Calculated properties

We ran HSE06 on the (110) surface of LiScPdSn (space group F-43m) (11.4 Å film) and found that its computed VBM–CBM gap is 0.00 eV.
We ran TPSSh on As4Te3S3 (space group Cm) and found that its computed VBM–CBM gap is 1.16 eV.
We ran r²SCAN+rVV10 on a sheet of H3OBr (space group R3m) (3 layers) and found that its computed VBM–CBM gap is 4.72 eV.
When the (10-10) surface of MgCuP (space group P63mc) (10.2 Å film) is calculated with AM05 (remark: doubtful: the cells may differ in a second way, such as a distortion that only some of them made, so their differences needn't come from the stated change), the computed VBM–CBM gap is 0.00 eV.
We ran HSE06@PBE on a (001)-oriented surface of powellite (calcium molybdenum oxide) (5.7-Å-thick slab) and found that its computed VBM–CBM gap is 5.51 eV. In the lab, bulk CaMoO4 (tetragonal scheelite, I41/a) shows a band gap of 4.5 eV (single crystal, optical absorption).
When the (100) InGa<sub>4</sub>As<sub>2</sub>Sb<sub>3</sub> surface (space group I-4m2) (8.5-Å-thick slab) is calculated with HISS, the computed VBM–CBM gap is 1.11 eV.
When cubic rhenium(VI) oxide (space group Pm-3m) is calculated with HSE06, the computed VBM–CBM gap is 0.00 eV. Experiment gives ReO3 (Pm-3m) a band gap of 0 eV (metallic, no gap).
When an ultrathin sheet of Mo4ReS8Se2 (space group Cm) (1 monolayer) is calculated with HSE06+D3(BJ), the computed VBM–CBM gap is 0.00 eV.
When the (100) RbZnInAs<sub>2</sub> surface (space group C2/m) (13.5-Å-thick slab) is calculated with HISS, the computed VBM–CBM gap is 1.13 eV.
When BaLuCuS3 (space group Cmcm) is calculated with HSE06, the computed VBM–CBM gap is 2.03 eV.
When a (110)-oriented slab of W<sub>5</sub>As<sub>4</sub> (~14 Å thick, outermost As replaced by Sb) is calculated with HSE06, the computed VBM–CBM gap is 0.00 eV.
When a (11-20)-oriented slab of BaLaPd<sub>2</sub>Ga<sub>2</sub> (~9 Å thick, outermost Ga replaced by Sn) is calculated with WC, the computed VBM–CBM gap is 0.00 eV.